DFT results

| formula | space group | case | experiment | theory | remark | result |
|---|---|---|---|---|---|---|
| CsHO | Cmc2₁ | biaxial ε_∥ = +1.5%, (001) plane | - | r2SCAN+D3(BJ) | without LO-TO splitting | highest phonon wavenumber at q = 0 (without LO–TO splitting) 3608 cm-1 |
| tantalum pentoxide | Pmmn | biaxial ε_∥ = -1%, (001) plane | unstrained Ta2O5 (Amm2): band gap = 4.0 eV (powder, diffuse reflectance) | HSE06 | - | calculated minimum direct band gap 4.645 eV |
| LiIrS₂ | P3̄m1 | - | - | PBEsol | doubtful | electron effective mass 0.42 m_0 |
| ScInSe2 | P63/mmc | - | - | r2SCAN | - | volume 25.4 Å³ per atom |
| Mo₆BGe₂ | P3̄1m | - | - | HSE06 | doubtful: the cell and its end members may not have kept one structure | mixing energy relative to Mo₂Ge and Mo₂B in the P3̄1m structure 2.607 meV atom⁻¹ |
| AlInSbBi | Pmm2 | - | - | PET-OMAD-S+D3(BJ) (machine-learned potential) | - | softest optical mode frequency at q = 0 (negative if unstable) 37.53 cm-1 |
| WMo2Cr | F-43m | -2.25% biaxial strain in the (001) plane, other dimensions held | - | LDA | - | calculated energy gap 0.00 eV |
| Cs₂KH₆N₃ | Cm | - | - | r2SCAN | - | volume 17.2 Å³ per atom |
| Ti₂S₃Te | P3m1 | - | - | rVV10 | - | C33 47.25 GPa; C44 11.14 GPa; Poisson's ratio ν_H in the Hill approximation 0.256 |
| LaLiOSe | P4/nmm | - | - | r2SCAN | - | electron effective mass 0.52 m_0 |
| Pd₂CuSn₂ | P3̄m1 | - | - | PBEsol | - | heat of formation -0.37 eV atom⁻¹ |
| PtPdNi₂Si₂ | P4mm | - | - | PBEsol | - | electronic density of states near the Fermi level (within about 0.2 eV) 0.156 states/eV per atom; Voigt–Reuss–Hill shear modulus 75.11 GPa; Young's modulus (Voigt–Reuss–Hill average) 202.5 GPa; C11 278.3 GPa; C12 198.1 GPa; C13 167.8 GPa |
| Sn3SiGe4 | Amm2 | - | - | HSE06 | - | electronic density of states near the Fermi level (within about 0.2 eV) 0.028 states/eV per atom |
| Li₂RhO₂F | P3̄m1 | - | - | rSCAN | - | calculated minimum direct band gap 2.073 eV |
| Ge₃Si₁₁ | R3m | - | - | Tersoff (force field) | - | softest optical mode frequency at q = 0 (negative if unstable) 55.27 cm-1 |
| Mo₄RuAlN₂ | P6̄m2 | - | - | PBEsol | - | electronic density of states near the Fermi level (within about 0.2 eV) 0.716 states/eV per atom; Voigt–Reuss–Hill shear modulus 103.0 GPa; Young's modulus (Voigt–Reuss–Hill average) 275.1 GPa; C11 387.1 GPa; C12 209.7 GPa; C13 211.5 GPa |
| Cs₃Au₂I | P4/mmm | - | - | r2SCAN | - | volume 42.6 Å³ per atom |
| Ga₄Al₃P₃Sb₄ | R3m | strained +6.75% in shear between [0001] and [11̄00] | - | r2SCAN | - | E_strained − E_unstrained 12.95 meV atom⁻¹; τ_shear 2.484 GPa |
| Sc2Pt2Ni2ZnIn | P-4m2 | - | - | PBEsol | - | bulk modulus B 151 GPa |
| ZnTlAlSeS₂Te | P1 | - | - | r2SCAN+rVV10 | - | heat of formation -0.69 eV atom⁻¹ |
| Ra2ZrSnO6 | Fm-3m | - | - | PBEsol | - | heat of formation -2.79 eV atom⁻¹ |
| Ga3Al3N4As2 | P3m1 | - | - | PBEsol | - | volume 14.3 Å³ per atom |
| PtSiGe | Pmn21 | - | - | HSE12 | without LO-TO splitting | highest phonon wavenumber at q = 0 (without LO–TO splitting) 406 cm-1 |
| HfMoN | P4/nmm | - | - | PBEsol | without LO-TO splitting | highest phonon wavenumber at q = 0 (without LO–TO splitting) 580 cm-1 |